According to HSE06@PBE, Cd3SSeTe in P1 (Cm order with 71% unlike pairs) has a computed bandgap of 1.27 eV.

Measurements on BiI (C2/m) find a band gap of 0.12 eV (at 316 K, by angle-resolved photoemission, on a single crystal). At the LDA (VWN) level, BiI in F4̄3m shows a computed bandgap of 0.00 eV.

According to LDA, Ge₃N₄ in P31c ((0001)-plane biaxial strain: +4.5%) has a computed bandgap of 1.16 eV.

According to GGA-PBE, Ba₂H₆CoO₆ in P2₁/c ((010)-plane biaxial strain: +2.4%) has a computed bandgap of 0.73 eV.

At the GGA-PBE level, In₂GaS₃ in Immm ((001)-plane biaxial strain: +0.75%) shows a computed bandgap of 0.00 eV.

According to AM05+U, Ni3Pb2S2 in R-3m (-2% biaxial strain in the (0001) plane) has a computed bandgap of 0.00 eV.

Measurements on Si0.5Ge0.5 (alloy, amorphous) find an optical gap of 1.45 eV (film, hydrogenated a-Si,Ge:H, about 50 at.% Ge, glow discharge, Tauc plot). At the HSE06@PBE level, zinc-blende Si₀.₅Ge₀.₅ ((001)-plane biaxial strain: +1.6%) shows a computed bandgap of 0.80 eV.

At the LDA level, MgNiO₂ in R3̄m shows a computed bandgap of 0.72 eV.

At the GGA-PBEsol level, a 2D form of ordered PbS₀.₅Se₀.₅ (remark: doubtful) shows a computed bandgap of 1.23 eV.

At the HSE06@PBE level, Li4PbSe2I2 in P4/mmm (+2.4% uniaxial strain along [100]) shows a computed bandgap of 1.31 eV.

As measured, NbN (Fm-3m) has a band gap of 0 eV (a metal, no gap). At the WC level, WC-type NbN shows a computed bandgap of 0.00 eV.

According to GGA-PBEsol, LaYRu₆Si₄ in Pmmm ((010)-plane biaxial strain: -3%) has a computed bandgap of 0.00 eV.

According to HSE, In₃As₂Sb in I4̄m2 has a computed bandgap of 0.00 eV.

At the HSE06@PBE level, WMo3O12 in Pm (+1.2% uniaxial strain along [100]) shows a computed bandgap of 3.19 eV.

According to GGA-PBE, Zn₄Se₃O in P4̄3m (keeping the Zn₄S₃O lattice) has a computed bandgap of 0.48 eV.

Experiment gives Hf0.5Ti0.5O2 (orthorhombic, Pbcn) an optical gap of 3.42 eV (film, as deposited, indirect allowed transition, XPS Hf:Ti 0.48:0.52, optical absorption). According to GW (G0W0 from PBE), ordered Hf₀.₅Ti₀.₅O₂ in I4̄m2 has a computed bandgap of 3.87 eV.

According to HSEsol, YScAl₂N₄ in P2/m (-1.5% biaxial strain parallel to (001), zero out-of-plane strain) (remark: doubtful: the k-points may have missed a band edge, or a crossing of bands) has a computed bandgap of 1.55 eV.

According to HSEsol, ordered Hf₀.₇₅Zr₀.₂₅O₂ in Pmm2 has a computed bandgap of 6.07 eV.

At the HSE06@PBE level, AgAu₃O₂ in R3̄m (+1.5% biaxial strain parallel to (0001), zero out-of-plane strain) shows a computed bandgap of 1.68 eV.

According to AM05, RuCrCN in P63mc has a computed bandgap of 0.00 eV.

According to GGA-PBEsol, ordered Sc₀.₅Al₀.₅N in P2/m has a computed bandgap of 0.58 eV.

According to r²SCAN, ordered Sn₀.₂₅Ge₀.₂₅Si₀.₅O₂ in C2 has a computed bandgap of 4.11 eV.

At the vdW-DF-cx level, AgNi in P3m1 (keeping the AgCu lattice) shows a computed bandgap of 0.00 eV.

At the mBJ level, ordered Mg₀.₅Cd₀.₅Ge₀.₅Si₀.₅O₃ in R3 ((0001)-plane biaxial strain: -3%) shows a computed bandgap of 5.45 eV.

According to GW (G0W0 from LDA), ordered Ge₀.₅Si₀.₅C in P4̄m2 (-2.25% biaxial strain parallel to (001), zero out-of-plane strain) has a computed bandgap of 2.25 eV.

At the GGA-PBE level, YInSc5N7 in Cm (-1% biaxial strain in the (001) plane) shows a computed bandgap of 0.45 eV.

According to B3LYP, GaAlPSb in R3m (+2% biaxial strain in the (0001) plane, other dimensions held) has a computed bandgap of 1.22 eV.

According to r2SCAN+rVV10, monoclinic AlNbO₄ has a computed bandgap of 4.03 eV.

According to r²SCAN, Ru2B3 in P63/mmc has a computed bandgap of 0.00 eV.

When Sb2S3 (orthorhombic, Pnma) is measured, the band gap is 1.7 eV (300 K). At the r2SCAN+rVV10 level, Sb2S3 in R-3m shows a computed bandgap of 0.34 eV.

At the HSE03 level, Cs₂BaSi₄ in Ima2 shows a computed bandgap of 1.49 eV.

At the GW (G0W0 from PBE) level, K₂SnCl₆ in Fm3̄m (under uniaxial strain of +2.4% in the [110] direction) shows a computed bandgap of 4.66 eV.